First-principles data

When Zn2HfSnO6 (space group R3) (+2% biaxial strain in the (0001) plane, other dimensions held) is calculated with HSE06@PBE (remark: doubtful: the cells may differ in a second way, such as a distortion that only some of them made, so their differences needn't come from the stated change), the theoretical minimum direct energy gap is 4.403 eV.

When TaCo3Na2O8 (space group P1, #1) is calculated with PBE+U, the lattice constant a is 5.920 Å, the unit-cell edge length b is 6.376 Å and the unit-cell parameter c is 10.08 Å.

We ran rSCAN on AlGa3N4 (space group P-43m, #215) ([111] axis strained uniaxially by -0.5%) and found that its strain energy per atom is 0.344 meV per atom and its uniaxial stress (+ tensile, − compressive) is -1.991 GPa.

We ran optB88-vdW on monoclinic InSe (space group C2/m, #12) and found that its direction-averaged hole mass mh (harmonic mean) is 0.270 m_0. Experimentally, InSe (γ, R3m) has a hole mass of 0.17 m_e (along c, photoluminescence).

We ran DFT (LDA) on gamma-CuTi (space group P4/nmm, #129) and found that its density of states within about 0.2 eV of the Fermi energy is 0.585 states/eV per atom, its mean magnitude of the group velocity on the Fermi surface is 4.082 10⁵ m/s and its E − E(P-6m2) is -235.2 meV per atom.

We ran MACE-MPA-0 (machine-learned potential) on Mg4SnSiO8 (space group P3m1) and found that its c44 is 36.79 GPa, its ν_VRH is 0.389, its longitudinal acoustic velocity (polycrystalline average) is 5.821 km/s, its S-wave velocity of the polycrystalline material is 2.480 km/s and its elastic Debye temperature θD is 367.1 K.

When V2SrBaO6 (space group P-6m2, #187) is calculated with DFT-PBEsol, the magnetization M is 0.0 μB per atom.

We ran DFT-PBEsol on Ru6MoW (space group P-6m2, #187) (biaxially strained by +2% in the (0001) plane) and found that its (0001) out-of-plane strain is -1.252 %.

When TaHfVSe6 (space group P3m1, #156) is calculated with DFT (LDA) (remark: doubtful: it includes the strain energy of another functional's geometry), the heat of formation is -0.9 eV atom⁻¹.

We ran TPSS on Ga3B2N5 (space group I-4m2, #119) and found that its conduction-band effective mass is 0.31 m_0.

When AlSc3N4 (space group P2_1/m, #11) (biaxially strained by -3.6% in the (001) plane) is calculated with PET-MAD-S 1.6 (machine-learned potential), the atomic volume is 10 Å³ per atom.

We ran DFT-PBE on Hf5N5O2 (space group C2/m) and found that its lattice constant a is 10.44 Å, its unit-cell edge length b is 3.078 Å, its unit-cell parameter c is 9.149 Å, its calculated density is 11.65 g cm⁻³, its average nearest-neighbour interatomic distance is 2.180 Å and its conventional unit cell angle β is 105.5 deg.

When In2Ag9Au (space group Cmmm, #65) (biaxially strained by +2.4% in the (001) plane) is calculated with DFT-PBE, the atomic volume is 19 Å³ per atom.

We ran DFT-PBE on NaKH2S2 (space group Pm, #6) and found that its lowest zone-center optical phonon frequency (negative if imaginary) is 46.44 cm^-1, its one-third of the trace of the high-frequency dielectric tensor is 2.953 and its mean long-wavelength refractive index is 1.718.

When rhombohedral WS2 (under an applied pressure of 4.5 GPa) is calculated with MACE-MPA-0+D3(BJ) (machine-learned potential), the atomic volume is 17 Å³ per atom. When WS2 (R3m) at ambient pressure is measured, the volume is 17.74 Å³/atom (diffraction).

We ran revPBE+D3 on GeSSe (space group C2) (remark: doubtful: it includes the strain energy of another functional's geometry) and found that its heat of formation is -0.2 eV atom⁻¹.

We ran DFT-PBEsol on cubic RbGeBr3 (space group Pm-3m) and found that its heat of formation is -1.2 eV atom⁻¹.

When Fe2Co2PdNi3 (space group Pmm2) (+1% biaxial strain in the (001) plane) is calculated with DFT-PBEsol, the theoretical band gap Eg is 0.0 eV.

When In12CuAg2Au (space group Pmm2, #25) (under an applied pressure of 2 GPa) is calculated with PET-MAD-S 1.6 (machine-learned potential), the atomic volume is 23 Å³ per atom.

We ran DFT-PBEsol on GeSc2Se2Te2 (space group Imm2, #44) ([010] axis strained uniaxially by -0.5%) and found that its longest Sc–neighbour distance in the first coordination sphere is 2.911 Å and its mean transverse strain ε_trans is 0.052 %.

When orthorhombic TlI is calculated with PET-MAD-S 1.6 (machine-learned potential), the atomic volume is 40 Å³ per atom. Experiment gives TlI (Cmcm) a volume of 38.86 Å³/atom (diffraction).

When GaAl5PAs5 (space group P3m1) (-2.25% biaxial strain in the (0001) plane) is calculated with SevenNet-l3i5 (machine-learned potential), the strain energy per atom is 5.200 meV per atom and the mean biaxial stress (tension positive) is -2.091 GPa.

When Al2BaTe4 (space group I422, #97) is calculated with PET-OMat-S (machine-learned potential), the Voigt–Reuss–Hill shear modulus is 12.46 GPa, the isotropic Young's modulus in the Voigt–Reuss–Hill (VRH) scheme is 31.11 GPa, the c11 is 30.28 GPa, the c12 is 14.39 GPa, the c13 is 11.93 GPa and the c33 is 51.58 GPa.

When NiPd2IrGe2 (space group P-4m2, #115) ([001] axis strained uniaxially by +1.6%) is calculated with DFT-PBE, the mean transverse strain ε_trans is -0.592 %.

We ran DFT-r2SCAN on ZrHfN2 (space group Pmmn, #59) (biaxially strained by -2% in the (001) plane) (remark: doubtful) and found that its strain energy per atom is 19.06 meV per atom.

We ran DFT-PBE on Sn4Cu3Pt (space group P2/m, #10) (biaxially strained by -2% in the (010) plane) and found that its longest Sn–neighbour distance in the first coordination sphere is 2.766 Å and its (010) out-of-plane strain is 2.318 %.

When Ti3Pd4NiSi8 (space group Pm) (-1.5% uniaxial strain along [100], other dimensions held) is calculated with PET-OMat-S (machine-learned potential), the strain energy per atom is 2.463 meV per atom and the uniaxial stress (+ tensile, − compressive) is -3.679 GPa.

When Ag3TaTi2 (space group P4/mmm, #123) is calculated with DFT (LDA), the density of states within about 0.2 eV of the Fermi energy is 0.999 states/eV per atom.

We ran DFT-PBEsol on cubic HfSnO3 and found that its lowest zone-center optical phonon frequency (negative if imaginary) is -172.6 cm^-1.

When ScTiO3 (space group R3c, #161) is calculated with MACE-MPA-0 (machine-learned potential), the c44 is 73.37 GPa.

We ran MACE-MPA-0 (machine-learned potential) on FeMnLa (space group Imma, #74) and found that its heat of formation is 0.1 eV atom⁻¹.

We ran DFT-r2SCAN on Ti2Si3C5 (space group P3m1) (at 2 GPa) and found that its direction-averaged hole mass mh (harmonic mean) is 1.516 m_0.